First-principles data

DFT (r2SCAN) run on Ge4S2SeTe (C2/m), on the lattice of Sn4S2SeTe finished: calculated electronic band gap = 0.3 eV
DFT (r2SCAN) run on cubic Cs2CuPbF6 (Fm-3m) finished: density of states N(E) averaged over approximately EF ± 0.2 eV = 0.382 states/eV per atom, spin polarization ratio near the Fermi energy = -100 %, highest spin magnetic moment among all atomic sites = 0.750 μB
PET-MAD-S 1.6 (machine-learned potential) run on cubic KSbF6 (Fm-3m) finished: elastic tensor component C11 = 51.56 GPa, elastic tensor component C12 = 0.47 GPa, elastic tensor component C44 = 0.27 GPa
DFT (PBEsol) run on Na2YSbTe4 (P2/m) finished: calculated lowest direct band-gap energy E_dir = 1.216 eV
DFT (LDA) run on TiO2-II (Pbcn) finished: atomic volume = 10 Å^3/atom; vs lab value: TiO2 (P42/mnm): volume 10.41 Å³/atom (diffraction)
HISS+SOC run on NaCuC2 (P4/mmm) finished: calculated electronic band gap = 2.5 eV
HSEsol run on tetragonal Ta2Co (I4/mcm) finished: atomic volume = 15 Å^3/atom; vs lab value: volume 15.49 Å³/atom (diffraction)
HISS+SOC run on orthorhombic ZnAsP (I212121) finished: calculated lowest direct band-gap energy E_dir = 2.559 eV